{"formula": "SbF3", "sg": "Ama2", "xc": "evGW0 from r2SCAN", "least direct gap by evGW0 [eV]": 8.36}
{"formula": "orthorhombic SiS2", "sg": "Ibam", "xc": "evGW0 from r2SCAN", "least direct gap by evGW0 [eV]": 5.41}
{"formula": "S2N2", "sg": "P21/c", "xc": "evGW0 from r2SCAN", "least direct gap by evGW0 [eV]": 5.13}
{"formula": "Rb2Sn2O3", "sg": "R-3m", "xc": "evGW0 from r2SCAN", "least direct gap by evGW0 [eV]": 2.59}
{"formula": "chalcopyrite MgSiAs2", "expt.": "band gap 1.83 eV", "xc": "evGW0 from r2SCAN", "least direct gap by evGW0 [eV]": 2.18}
{"formula": "MgAl2O4 spinel", "sg": "Fd-3m", "xc": "evGW0 from r2SCAN", "least direct gap by evGW0 [eV]": 9.07}
{"formula": "NaBiHf2O6", "sg": "Imm2", "xc": "evGW0 from r2SCAN", "least direct gap by evGW0 [eV]": 5.20}
{"formula": "orthorhombic SiSe2", "sg": "Ibam", "xc": "evGW0 from r2SCAN", "least direct gap by evGW0 [eV]": 3.64}
{"formula": "PbSb2O6-type CaSb2O6", "xc": "evGW0 from r2SCAN", "least direct gap by evGW0 [eV]": 6.25}
{"formula": "GeSe2", "sg": "Ibam", "expt.": "GeSe2 (P21/c): band gap 2.5 eV (crystalline)", "xc": "evGW0 from r2SCAN", "least direct gap by evGW0 [eV]": 2.45}
{"formula": "POClF2", "sg": "Pnma", "xc": "evGW0 from r2SCAN", "least direct gap by evGW0 [eV]": 10.64}
{"formula": "hexagonal antiperovskite Ba3SbN", "sg": "P63/mmc", "xc": "evGW0 from r2SCAN", "least direct gap by evGW0 [eV]": 1.53}
{"formula": "GeS2", "sg": "Ibam", "xc": "evGW0 from r2SCAN", "least direct gap by evGW0 [eV]": 4.06}
{"formula": "Ga2AlN3", "sg": "Cmc21", "expt.": "Ga2AlN3 (alloy, P63mc): band gap 4.09 eV (film, photoluminescence peak)", "xc": "evGW0 from r2SCAN", "least direct gap by evGW0 [eV]": 4.60}
{"formula": "ZnAl2O4 spinel", "sg": "Fd-3m", "xc": "evGW0 from r2SCAN", "least direct gap by evGW0 [eV]": 7.61}
{"formula": "Hf3SnO8", "sg": "P2", "xc": "evGW0 from r2SCAN", "least direct gap by evGW0 [eV]": 6.44}